DFT results

r2SCAN run on Bi (bismuth) (Fm-3m, No. 225), NM calculation finished: D_calc = 11.08 g/cm³, atomisation energy per atom = 1.98 eV/atom, D(EF) = 0.697 per eV per atom; vs measured: Bi (R-3m): cohesive energy 2.16 eV per atom (heat of atomization); Bi (rhombohedral, R-3m): density 9.8 g/cm³ (298 K)
r2SCAN run on Ta2VB4 (Immm, No. 71), (112) slab finished: E_vac − EF = 4.42 eV
HSE06 (on a learned potential's structures, which DFT didn't relax again where its forces were small, with any size correction from that potential's own relaxations, and in HSE06's lattice) run on NdAlGe2O7 (P21/c, No. 14) finished: Em (H_i, 3D, HSE06) = 0.939 eV
r2SCAN run on Sc4BiS2 (Cmcm, No. 63), (110) slab finished: E_vac − EF = 3.49 eV
r2SCAN run on AlB2-type ytterbium disilicide finished: elongation of the Wulff shape = 1.08, equilibrium morphology flatness = 1, Wulff area ratio A_{hkl}/A_total for the dominant form = 50 %, surface energy weighted by Wulff facet area fractions = 0.761 J/m^2, formation energy of a 5 nm nanoparticle = -0.419 eV/atom, Wulff shape sphericity Ψ = 0.94
r2SCAN+rVV10 run on AgSeO3 (C2/m, No. 12) finished: maximum local magnetic moment = 0.37 μB, magnetisation μ0M = 0.00 T, magnetic energy difference ΔE = E_other − EFM (lowest-energy other order) = -55 meV per magnetic atom
r2SCAN run on Hf2AlN MAX phase, (10-10) slab finished: E_surf = 1.74 J/m^2
r2SCAN+U run on Mg3Co3(AsO4)4 (P-1) finished: shear modulus G = 63 GPa, Young's modulus = 161 GPa
r2SCAN+rVV10 run on In5P3Te3 (Pmm2, No. 25) finished: V/N = 29.9 Å^3/atom
r2SCAN run on AgCuHgSiS4 (I-4, No. 82) finished: lowest antisite pair formation energy = 0.11 eV
RPBE run on ScPd6Sn (P4/mmm, No. 123), (201) slab finished: *OH adsorption energy ΔE from RPBE = -0.61 eV
r2SCAN run on MoMn2B4 (Immm), (110) surface finished: E_vac − EF = 4.73 eV
r2SCAN run on Pd13Te2 (P-1, No. 2) finished: enthalpy of formation = -0.15 eV/atom
r2SCAN run on GaO (gallium monoxide) (Imm2, No. 44), (132) slab finished: E_surf = 1.18 J/m^2
DD-r2SCANH with spin-orbit coupling run on RbCu2I3 (Pnma, No. 62) finished: theoretical bandgap = 4.35 eV
r2SCAN+rVV10 run on Sn5Te6 (R-3m, No. 166) finished: enthalpy of formation = -0.27 eV/atom
r2SCAN+rVV10 run on Tl2CdSnTe4 (I-42m, No. 121), neutral Te vacancy defect, tellurium chemical potential at its upper limit finished: E_f = 1.23 eV
a hydrogen-like model (on r2SCAN's band mass) run on Mg3ZnO4 (Pm-3m), P on Mg's site (remark: a hydrogen-like estimate) finished: HSE06 donor ionization energy = 0.03 eV
r2SCAN+U run on Y4Mo4O11 (Pbam, No. 55) finished: V/N = 13.2 Å^3/atom; vs measured: volume 12.54 Å³/atom (293 K, diffraction)
r2SCAN run on CrP4 (C2/c), no spin finished: V/N = 14.9 Å^3/atom
r2SCAN+rVV10 run on Ti2AlGe3 (Amm2, No. 38) finished: magnetic moment = 0.00 μB/atom
r2SCAN run on ScPd5Sn (P4/mmm, No. 123) finished: bulk modulus B = 146 GPa
r2SCAN+rVV10 run on CF-type monocalcium aluminate finished: D_calc = 4.01 g/cm³, E_hull (compound itself excluded from the hull) = 21 meV/atom, atomisation energy per atom = 6.38 eV/atom; vs measured: CaAl2O4 (orthorhombic): density 2.98 g/cm³ (single crystal)
r2SCAN run on HfTi5N4 (C2/m), (11-2) surface finished: E_surf = 1.74 J/m^2